| Crystal | Symmetry | Functional | Volume [Å³/atom] | expt. |
|---|---|---|---|---|
| cadmium oxide (CdO) | P3m1, no. 156 | PET-MAD-S 1.6 (machine-learned potential) | 16.2 | CdO (Fm-3m): volume = 12.94 Å³/atom (diffraction) |
| Ti2AuAgAl2 intermetallic | P-6m2, no. 187 | PET-OMAD-S (machine-learned potential) | 16.0 | - |
| hafnium zirconium carbide (Hf2Zr2C) | P-3m1, no. 164 | r²SCAN+rVV10 | 19.0 | - |
| SrPbS2O8 | P-3m1 | r²SCAN+rVV10 | 15.8 | - |
| HfScCu | I4mm | DFT-PBEsol | 18.4 | - |
| LaYSbN2 | I4mm, no. 107 | DFT-r2SCAN | 21.5 | - |
| hexagonal close-packed Rh | - | GFN1-xTB (tight binding) | 14.4 | Rh (Fm-3m): volume = 13.75 Å³/atom (diffraction) |
| zirconium titanium lead antimonide (Zr2Ti2PbSb) | I4mm, no. 107 | DFT-HSE06 | 20.8 | - |
| V3Fe intermetallic | Pm-3n, no. 223 | MACE-MPA-0 (machine-learned potential) | 12.1 | - |
| silver scandium tin oxide (AgScSnO4) | I-4, no. 82 | DFT-HSE06 | 18.3 | - |
| W3MoS5Se3 | P3m1, no. 156 | r²SCAN+D3(BJ) | 18.9 | - |
| vanadium iron antimonide (VFeSb) | F-43m, no. 216 | DFT-r2SCAN | 15.9 | - |